{"compound": "hexagonal LuSc₃B₈", "space_group": "No. 191", "method": "hybrid DFT (HSE06)", "electronic DOS in a window of about ±0.4 eV centered on the Fermi energy [states/eV per atom]": 0.223, "GH [GPa]": 205.8, "E_VRH [GPa]": 457.1, "C11 [GPa]": 512.0, "C12 [GPa]": 50.22, "C13 [GPa]": 59.97}
{"compound": "tetragonal SrAg₂Se₂", "space_group": "No. 139", "method": "DFT (LDA)", "calculated band gap [eV]": 0.32}
{"compound": "tetragonal SrCaW₂O₈", "space_group": "No. 82", "method": "DFT-PBEsol", "static dielectric constant κ": 10.7}
{"compound": "In3Li", "space_group": "Pm-3m", "method": "DFT-PBEsol", "volume per atom [A^3/atom]": 22.5}
{"compound": "orthorhombic Ni₄AuCuSn₂", "space_group": "No. 38", "method": "DFT-PBEsol", "electronic DOS in a window of about ±0.2 eV centered on the Fermi energy [states/eV per atom]": 0.597, "GH [GPa]": 40.63, "E_VRH [GPa]": 112.9, "ν (Hill average)": 0.390, "isotropic aggregate VP [km/s]": 4.483, "isotropic aggregate VS [km/s]": 1.906}
{"compound": "tetragonal SrAl₂Te₄", "space_group": "No. 97", "system": "-1.5% biaxial strain in the (001) plane", "method": "DFT-PBEsol", "static dielectric constant κ": 12.4}
{"compound": "HfZr2TiN4", "space_group": "P-6m2", "method": "r2SCAN+SOC", "electronic DOS in a window of about ±0.2 eV centered on the Fermi energy [states/eV per atom]": 0.289}
{"compound": "cubic LuNi₄Ge", "space_group": "No. 216", "method": "DFT-PBEsol", "volume per atom [A^3/atom]": 13.0}
{"compound": "cubic TiFeNiAl", "space_group": "No. 216", "system": "+4.5% biaxial strain in the (001) plane, other dimensions held", "method": "DFT (r2SCAN)", "remark": "doubtful", "electronic DOS in a window of about ±0.2 eV centered on the Fermi energy [states/eV per atom]": 0.469, "average Fermi velocity [10⁵ m/s]": 3.244, "DOS spin polarization near EF [%]": 38.41, "maximum site-projected spin moment [Bohr magnetons]": 1.518, "energy relative to the unstrained structure [meV per atom]": 54.28, "⟨σ∥⟩ (tension positive) [GPa]": 13.92}
{"compound": "tetragonal Zr₂Ag₃", "space_group": "No. 129", "system": "-2% biaxial strain in the (100) plane", "method": "DFT-PBEsol", "electronic DOS in a window of about ±0.2 eV centered on the Fermi energy [states/eV per atom]": 0.594, "energy relative to the unstrained structure [meV per atom]": 3.568, "⟨σ∥⟩ (tension positive) [GPa]": -1.588}
{"compound": "hexagonal LaScO₃", "space_group": "No. 187", "method": "DD-PBE0+SOC", "calculated band gap [eV]": 3.82, "lab value": "LaScO3 (Pnma): band gap = 6.0 eV (onset of optical conductivity)"}
{"compound": "rhombohedral NaLuBi₂O₆", "space_group": "No. 146", "method": "r2SCAN+D3(BJ)-ATM", "electron effective mass m* [m_0]": 0.53}